| Crystal | Space group | Case | Functional | V/N [Å³ per atom] | measured |
|---|---|---|---|---|---|
| Co₂BeO₄ | Pnma | - | hybrid DFT (HSE06) | 8.0 | - |
| BeGeN2 | Pna21 | - | DFT (r2SCAN) | 9.2 | - |
| RuIr3Sb3Te2S3 | R3 | - | r2SCAN+rVV10 | 19.5 | - |
| AgBaTeF | P4/mmm | - | r2SCAN+rVV10 | 25.0 | - |
| SnSi₂₃O₄₈ | Cmmm | - | r2SCAN0 | 7.8 | - |
| Nb₂₉AuN₅₀ | Amm2 | - | DFT (r2SCAN) | 13.0 | - |
| ZrCe₂O₆ | P3̄m1 | - | DFT (r2SCAN) | 12.6 | - |
| HgDy₆Si₂ | Immm | - | r2SCAN+rVV10 | 25.4 | - |
| Bi₂O₃ | P4₂/n | - | DFT (r2SCAN) | 17.1 | Bi2O3 (P-421c): volume 16.91 Å³/atom (diffraction) |
| Ta₁₂Sb₃Se₂ | Cmmm | - | DFT (r2SCAN) | 20.9 | - |
| Th2GeAs | R-3m | - | DFT (r2SCAN) | 27.8 | - |
| IrTe₃ | Im3̄ | - | r2SCAN+rVV10 | 27.8 | - |
| TaKN₂ | R3̄m | - | DFT (r2SCAN) | 13.7 | - |
| MgMn8Al5S | I4/mmm | - | DFT (r2SCAN) | 14.5 | - |
| Ga₁₅In₁₆Si₂P₃₁ | Pm | - | r2SCANh | 22.8 | - |
| As2S3 | Pmn21 | - | r2SCAN+rVV10 | 26.3 | As2S3 (P21/c): volume 23.38 Å³/atom (diffraction) |
| W₃HfCl₁₀ | C2/m | - | r2SCAN+rVV10 | 28.0 | - |
| VO₂ | P4/nmm | - | DFT (r2SCAN) | 10.4 | VO2 (P21/c): volume 9.84 Å³/atom (diffraction) |
| CrCsTe | P4/nmm | - | r2SCAN+rVV10 | 33.3 | - |
| In₂AsSe | P4/mmm | - | DFT (r2SCAN) | 23.7 | - |
| Bi₂Ba₃O₈ | C2/c | spin polarization neglected | DFT (r2SCAN) | 17.8 | - |
| Nb6AgTe | Cmcm | - | DFT (r2SCAN) | 19.9 | - |
| CuLaGeN | P4/nmm | - | DFT (r2SCAN) | 16.6 | - |
| Ca₂Ge₇O₁₆ | P4̄b2 | - | hybrid DFT (HSE06) | 12.1 | volume 11.92 Å³/atom (295 K, diffraction) |